Computed values

Compound	Space group	Case	measured	Functional	Result
YCoBi2	P4/nmm	-	-	GGA-PBEsol	density 10.19 g/cm³; average nearest-neighbor distance 2.865 angstrom; a 4.456 angstrom; lattice constant c 9.291 angstrom; Y–neighbour distance averaged over the 13 closest atoms 3.242 angstrom
intermetallic Fe<sub>2</sub>Pd<sub>4</sub>CuAg	No. 123	2/2 SL	-	GGA-PBEsol	density 10.70 g/cm³; average nearest-neighbor distance 2.621 angstrom; a 2.751 angstrom; lattice constant c 29.07 angstrom; Cu–neighbour distance averaged over the 12 closest atoms 2.661 angstrom; Ag–neighbour distance averaged over the 12 closest atoms 2.808 angstrom
AmOBr	P4/nmm	-	a = 3.982, c = 7.644 Å (diffraction)	GGA-PBEsol	density 9.270 g/cm³; average nearest-neighbor distance 2.575 angstrom; a 3.881 angstrom; lattice constant c 8.064 angstrom; Br–neighbour distance averaged over the 13 closest atoms 3.458 angstrom
TiVN<sub>2</sub> (titanium vanadium nitride)	No. 166	1/1 SL	-	r2SCAN meta-GGA	density 5.800 g/cm³; average nearest-neighbor distance 2.083 angstrom; a 2.955 angstrom; lattice constant c 14.40 angstrom; Ti–neighbour distance averaged over the 6 closest atoms 2.092 angstrom; V–neighbour distance averaged over the 6 closest atoms 2.080 angstrom
Pd3Al	Pm-3m	-	-	r2SCAN meta-GGA	density 9.905 g/cm³; average nearest-neighbor distance 2.738 angstrom; a 3.872 angstrom; Al–neighbour distance averaged over the 12 closest atoms 2.738 angstrom
SnPbTe<sub>2</sub> (tin lead telluride)	No. 187	2/2 SL	-	r2SCAN meta-GGA	density 7.046 g/cm³; average nearest-neighbor distance 3.239 angstrom; a 4.475 angstrom; lattice constant c 15.79 angstrom; Pb–neighbour distance averaged over the 6 closest atoms 3.280 angstrom; Sn–neighbour distance averaged over the 6 closest atoms 3.223 angstrom
RbKNb<sub>2</sub>O<sub>6</sub> (rubidium potassium niobium oxide)	No. 38	2/2 SL	-	HSE06 hybrid DFT	density 5.056 g/cm³; average nearest-neighbor distance 2.056 angstrom; a 15.80 angstrom; unit cell dimension b 5.792 angstrom; lattice constant c 5.832 angstrom; K–neighbour distance averaged over the 12 closest atoms 2.860 angstrom